DFT results

Task: estimate the MACE-MPA-0 (machine-learned potential) result for Sc₂AlN₃ [P-3m1].
Answer: volume 10.5 Å³ per atom

Q: What does PET-OMAD-S (machine-learned potential) give for Y3ScAs3S [Amm2]?
A: The volume is 22.0 Å³ per atom.

In the lab, unstrained RhSn2 (I4/mcm) shows a volume of 19.25 Å³/atom (diffraction).
Q: What does MS-B86bl give for RhSn₂ [I4/mcm] (+1% biaxial strain in the (110) plane)?
A: The volume is 19.8 Å³ per atom.

Task: estimate the r²SCAN+SOC result for Ti₃TaN [Pm-3m].
Answer: volume 14.4 Å³ per atom

Q: What does PET-OMat-S (machine-learned potential) give for YScInN₃ [I4mm] (+1.6% biaxial strain in the (001) plane)?
A: The volume is 13.4 Å³ per atom.

Task: estimate the WC result for Na₂LaScSeS₃ [Pm] (+1% biaxial strain in the (010) plane).
Answer: volume 23.6 Å³ per atom

Q: What does mBEEF give for RuIr₇ [Fm-3m]?
A: The volume is 13.5 Å³ per atom.

Q: What does PET-MAD-S 1.6 (machine-learned potential) give for Zr₆WPt [I4/mmm]?
A: The volume is 21.0 Å³ per atom.

Q: What does PBEsol give for TaNi [P4/nmm]?
A: The volume is 14.1 Å³ per atom.

In experiments on AlPO4 (P3121), the volume is 12.89 Å³/atom (diffraction).
Task: estimate the r2SCAN result for β-cristobalite AlPO4 [F-43m].
Answer: volume 17.5 Å³ per atom

Q: What does r2SCAN give for ordered InSb₀.₇₅P₀.₂₅ [Cm]?
A: The volume is 32.7 Å³ per atom.

Task: estimate the PBEsol result for MgZn₅O₆ [P-3m1] (+0.5% uniaxial strain along [0001]).
Answer: volume 9.7 Å³ per atom